Crystal, Symmetry, Case, Method, Remark, Result, measured
Pt3SeS5, -, "point defect Sb_Pt (next to 6 S) in a sheet, 1 of 9 replaced", HSE06, -, calculated maximum gap around the Fermi energy 1.833 eV; calculated electronic gap between occupied and empty levels 0.590 eV; total spin moment m_s of the cell 1 μ_B; largest on-site spin moment 0.117 μ_B, -
Cs2Pt3S4, Fmmm, -, HISS, -, calculated maximum gap around the Fermi energy 3.151 eV; calculated electronic gap between occupied and empty levels 3.151 eV, -
monoclinic fergusonite LuNbO4, -, -, HSE06, -, calculated maximum gap around the Fermi energy 5.307 eV; calculated electronic gap between occupied and empty levels 5.307 eV, -
CaYCuTe3, Cmcm, "point defect Mg_Cu, 1 of 6 replaced", HSE06, -, calculated maximum gap around the Fermi energy 1.182 eV; calculated electronic gap between occupied and empty levels 0.000 eV, -
La2FeAlO6, C2/m, -, HSE06, not the ground state, calculated maximum gap around the Fermi energy 3.613 eV; calculated electronic gap between occupied and empty levels 3.613 eV; largest on-site spin moment 4.158 μ_B, -
Sn4Ge4SSe7, Pm, -, HSE06, -, calculated maximum gap around the Fermi energy 1.062 eV; calculated electronic gap between occupied and empty levels 1.062 eV, -
wolframite-type MgWO4, P2/c, "point defect As_O (next to 1 W), 1 of 16 replaced", LDA, doubtful, calculated maximum gap around the Fermi energy 1.113 eV, "undoped MgWO4 (P2/c): band gap 4.95 eV (77 K, excitation threshold of thermally stimulated luminescence)"
Ba2InO3Br, P4/nmm, -, HSE06, -, calculated maximum gap around the Fermi energy 3.300 eV; calculated electronic gap between occupied and empty levels 3.300 eV, -
ScIn2Ga3N6, P3m1, -, PBEsol, -, calculated maximum gap around the Fermi energy 0.563 eV; calculated electronic gap between occupied and empty levels 0.563 eV, -
NaFeO2, Pc, "Co substituting for Fe, 1 in 8", r²SCAN, doubtful, calculated maximum gap around the Fermi energy 0.856 eV, -
ordered In0.75Ga0.25Se, R3m, -, HSE06+D3(BJ), -, calculated maximum gap around the Fermi energy 0.711 eV; calculated electronic gap between occupied and empty levels 0.711 eV, -
AgAlO2, Pna21, "point defect Cd_Al, 1 of 8 replaced", PBEsol, -, calculated maximum gap around the Fermi energy 0.517 eV; calculated electronic gap between occupied and empty levels 0.000 eV, "undoped AgAlO2 (orthorhombic β, Pna21): band gap 2.95 eV"
Mg3Cd2HgS6, Cm, "neutral point defect V_Cd (site 2 of 2), 36 atoms/cell", r²SCAN, -, calculated maximum gap around the Fermi energy 1.924 eV; calculated electronic gap between occupied and empty levels 0.000 eV, -
4H-ZnS, -, "point defect Ca_Zn (site 2 of 2), 1 of 16 replaced", HSE06, -, calculated maximum gap around the Fermi energy 3.327 eV; calculated electronic gap between occupied and empty levels 3.327 eV, "undoped ZnS (4H, P63mc): band gap 3.85 eV"
delafossite AgInO2, R-3m, "Sb substituting for In, 14.3% Sb", HSE06, -, calculated maximum gap around the Fermi energy 0.896 eV; calculated electronic gap between occupied and empty levels 0.896 eV, "undoped AgInO2 (3-layer polytype, R-3m): band gap 2.05 eV (powder, diffuse reflectance)"
InGa6P2As5, Cm, -, LDA, -, calculated maximum gap around the Fermi energy 0.376 eV; calculated electronic gap between occupied and empty levels 0.376 eV, -
LaLuCu2O2Se2, P4mm, "neutral point defect Cu_Lu, 32 atoms/cell", HSE06, "doubtful: the moment doesn't fit the electron count, so bands are partly filled on this k-mesh", calculated maximum gap around the Fermi energy 1.592 eV; calculated electronic gap between occupied and empty levels 0.000 eV; total spin moment m_s of the cell 1 μ_B; largest on-site spin moment 0.724 μ_B, -
RbNiC2N2Br, I4/mmm, "neutral point defect V_Ni (next to 4 N), 28 atoms/cell", HSE06, doubtful, calculated maximum gap around the Fermi energy 1.480 eV; calculated electronic gap between occupied and empty levels 1.480 eV; total spin moment m_s of the cell 2 μ_B; largest on-site spin moment 1.673 μ_B, -
CsH2N, P1, "C substituting for N, 1 in 8", RS-DDH, -, calculated maximum gap around the Fermi energy 4.753 eV; calculated electronic gap between occupied and empty levels 4.753 eV; total spin moment m_s of the cell 1 μ_B; largest on-site spin moment 0.410 μ_B, -
Pb7Se2Te5, P-1, "neutral point defect V_Te (site 1 of 3), 28 atoms/cell", HSE06, -, calculated maximum gap around the Fermi energy 0.371 eV; calculated electronic gap between occupied and empty levels 0.371 eV, -
K2MgGeS4, C2, "In substituting for Ge, 1 in 4", DD-r²SCANH, -, calculated maximum gap around the Fermi energy 3.687 eV; calculated electronic gap between occupied and empty levels 0.898 eV; total spin moment m_s of the cell 1 μ_B; largest on-site spin moment 0.172 μ_B, -
SrBi2Al2O7, R32, "point defect Pb_Bi, 1 of 8 replaced", HSE06, -, calculated maximum gap around the Fermi energy 2.811 eV; calculated electronic gap between occupied and empty levels 1.638 eV; total spin moment m_s of the cell 1 μ_B; largest on-site spin moment 0.178 μ_B, -
fergusonite LaNbO4, -, "point defect K_La, 1 of 4 replaced", DD-RSH-CAM, doubtful, calculated maximum gap around the Fermi energy 2.893 eV, "LaNbO4 (C2/c): optical gap 4.35 eV (from a fit that allows for excitons, at an unstated temperature, by diffuse reflectance, on a powder)"
Hg2AsCl2, C2/m, "neutral point defect V_Hg (next to 1 As and 1 Cl), 40 atoms/cell", HSEsol, -, calculated maximum gap around the Fermi energy 1.345 eV; calculated electronic gap between occupied and empty levels 0.526 eV, -
LaAlTa2O8, Cm, "neutral point defect V_O (site 4 of 8), 48 atoms/cell", r²SCANh, -, calculated maximum gap around the Fermi energy 2.902 eV; calculated electronic gap between occupied and empty levels 1.153 eV; total spin moment m_s of the cell 2 μ_B; largest on-site spin moment 0.506 μ_B, -
FeOBr, P2/c, "neutral point defect V_Fe, 24 atoms/cell", HSE06, -, calculated maximum gap around the Fermi energy 0.836 eV; calculated electronic gap between occupied and empty levels 0.000 eV; total spin moment m_s of the cell 2 μ_B; largest on-site spin moment 4.105 μ_B, -
stannite Ag2ZnSnS4, -, "point defect Si_Sn, 1 of 4 replaced", HSE06, -, calculated maximum gap around the Fermi energy 1.625 eV; calculated electronic gap between occupied and empty levels 1.625 eV, -
PH4Br, P4/nmm, "neutral point defect H_i, 48 atoms/cell", PBEsol0, -, calculated maximum gap around the Fermi energy 3.151 eV; calculated electronic gap between occupied and empty levels 3.151 eV; total spin moment m_s of the cell 1 μ_B, -
KSn2I5, Fmmm, -, HSE06, -, calculated maximum gap around the Fermi energy 2.105 eV; calculated electronic gap between occupied and empty levels 2.105 eV, -
ordered W0.75Mo0.25SeTe, P-6m2, -, RS-DDH, -, calculated maximum gap around the Fermi energy 0.903 eV; calculated electronic gap between occupied and empty levels 0.903 eV, -
CoSb2O6, P-31m, -, revTPSS, not the ground state, calculated maximum gap around the Fermi energy 0.817 eV; calculated electronic gap between occupied and empty levels 0.817 eV, "CoSb2O6 (P42/mnm): optical gap 1.82 eV (powder, UV-visible spectroscopy)"
hexagonal perovskite Ba5Ta4O15, -, "point defect Ru_Ta (3-fold site), 1 of 4 replaced", PBEsol, doubtful, calculated maximum gap around the Fermi energy 0.814 eV, "undoped Ba5Ta4O15 (P-3m1): band gap 3.98 eV (powder, UV-vis diffuse reflectance)"